Calculated properties

Crystal & Space group & Case & Functional & v$_{L}$ (polycrystal) [km s⁻¹] & S-wave velocity of the polycrystalline material [km s⁻¹] & Elastic-constant Debye temperature T$_{D}$ [K] & experimental value \\
\hline
antifluorite Rb$_{2}$S & - & ε$_{biax}$ = +1.6% in the (001) plane & DFT (PBEsol) & 3.034 & 1.639 & 161.9 & - \\
hexagonal Mg1 O2 Zn1 & #187 & uniaxial [1-100] strain of -1% & DFT (PBEsol) & 6.866 & 3.373 & 504.8 & - \\
cubic Ag3 Sn1 & #221 & - & PET-OMAD-S (machine-learned potential) & 3.720 & 1.508 & 193.4 & - \\
zinc-blende InP & - & ε$_{biax}$ = +1% in the (110) plane & DFT (PBEsol) & 4.729 & 2.606 & 292.8 & unstrained InP (F-43m): longitudinal speed of sound = 4.99 km/s; unstrained InP (zincblende, F-43m): transverse speed of sound = 3.1 km/s (300 K), Debye temperature = 321 K (300 K) \\
tetragonal PbTiO$_{3}$ & - & ε$_{biax}$ = -1% in the (001) plane & DFT (PBEsol) & 3.928 & 2.229 & 314.8 & unstrained PbTiO3 (P4mm): Debye temperature = 337 K (polycrystal, calorimetric, specific heat) \\
GeCoSi & F-43m & - & PET-OMat-S (machine-learned potential) & 5.876 & 2.916 & 404.6 & - \\
cubic Mo1 Ta3 & #225 & - & DFT (PBEsol) & 4.517 & 2.111 & 275.4 & - \\
B2 YCu & - & - & PET-OMAD-S (machine-learned potential) & 4.312 & 2.311 & 282.7 & YCu (Pnma): Debye temperature = 260 K (calorimetric, calorimetry 2-80 K) \\
ZnLa & Pm-3m & - & MACE-MPA-0 (machine-learned potential) & 3.386 & 1.855 & 206.2 & - \\
MgAgAs-type LuNiSb & - & - & DFT (PBEsol) & 4.451 & 2.605 & 318.4 & longitudinal speed of sound = 4.5 km/s (polycrystal, 295 K, ultrasonic pulse measurement), transverse speed of sound = 2.585 km/s (polycrystal, 295 K, ultrasonic pulse measurement) \\
cubic NbC & - & at a pressure of 2.5 GPa & PET-OMAD-S (machine-learned potential) & 7.596 & 4.162 & 622.5 & NbC (NaCl type, Fm-3m) at ambient pressure: Debye temperature = 637 K (298 K, diffraction, X-ray Debye-Waller factors) \\
YPtBi & F-43m & - & DFT (PBEsol) & 3.787 & 2.022 & 231.6 & Debye temperature = 222 K (single crystal, calorimetric, relaxation calorimetry) \\